First-principles data

## ordered Ta0.5Nb0.5C (R-3m), neutral niobium vacancy (V_{Nb}), supercell size: 32 atoms, reference: pure elements
PBE results
energy of formation: 4.59 eV

## ferroelectric TaLiO3 (R3c)
HSE06@PBE results
calculated largest energy gap near the Fermi level: 5.674 eV
calculated E_gap (HOMO-LUMO): 5.674 eV
observed: optical gap = 4.7 eV (near-stoichiometric ferroelectric TaLiO3, UV-visible-NIR absorption)

## CoPtAl2 (P4/mmm), (110) surface, 8.5 Å film
PBE results
magnetic moment: 0.02 μB/atom

## WTi (P2_1/m), (001)-oriented surface, 5.1 Å slab
PBE results
calculated band-gap energy: 0.00 eV

## 4H-SnS2 (P6_3mc), isolated sheet, 4-layer slab
LDA results
calculated band-gap energy: 1.07 eV
observed: bulk SnS2 (4-layer polytype, P63mc): band gap = 2.22 eV (optical absorption)

## LiOH (P4/nmm)
PBE+D3(BJ) results
ΔH_f: -1.61 eV per atom
observed: formation enthalpy = -484.93 kJ/mol (298.15 K)

## Fe (R-3m), substitutional cobalt impurity (Co_{Fe}), 11.1% Co doping, +4.5% biaxial strain in the (111) plane
r2SCAN results
electronic DOS in a window of about ±0.4 eV centered on the Fermi energy: 0.579 states/eV per atom
spin polarization near E_F: -59.68 %
total magnetization of the cell: 23.85 μ_B
highest spin magnetic moment among all atomic sites: 2.943 μ_B

## LuN (Fm-3m), (001)-oriented surface, 4.7 Å slab
SevenNet-l3i5 (machine-learned potential) results
surface formation energy: 1.10 J/m²

## eitelite MgNa2C2O6, mercury at the sodium position (Hg_{Na}), 1 out of 8
r2SCAN+D3(BJ) results
total magnetization of the cell: 1 μ_B
highest spin magnetic moment among all atomic sites: 0.421 μ_B

## Be3MgO4 (Cm), (010)-oriented surface, 5.7 Å slab
MACE-MPA-0 (machine-learned potential) results
surface formation energy: 0.90 J/m²

## SiP2 (Pbam), neutral Si vacancy (site 1 of 2), 48-atom cell
PBE+D3 results
remark: doubtful: the moment doesn't fit the electron count, so bands are partly filled on this k-mesh
total magnetization of the cell: 0.666 μ_B
highest spin magnetic moment among all atomic sites: 0.174 μ_B

## TiLaKO4 (P4/nmm), (100)-oriented surface, 7.6 Å slab
LDA results
conduction band minimum below the vacuum level: 2.01 eV

## MoZrS4 (Pmma), bromine at the sulfur position (Br_{S}) (next to 2 Mo and 1 Zr), x_Br = 12.5%
PBE+D3(BJ) results
electronic DOS in a window of about ±0.4 eV centered on the Fermi energy: 0.478 states/eV per atom

## ordered Ge0.3Si0.7 (Cm), magnesium at the silicon position (Mg_{Si}) (site 2 of 7), 1 out of 21
HSEsol results
remark: doubtful
total magnetization of the cell: 0.500 μ_B
highest spin magnetic moment among all atomic sites: 0.062 μ_B

## SiAs, sheet
WC results
conduction-band effective mass: 0.25 m_0

## Ru4RhCoAl6 (P4mm)
PBEsol results
a-axis length: 4.185 angstrom
lattice constant c: 8.873 angstrom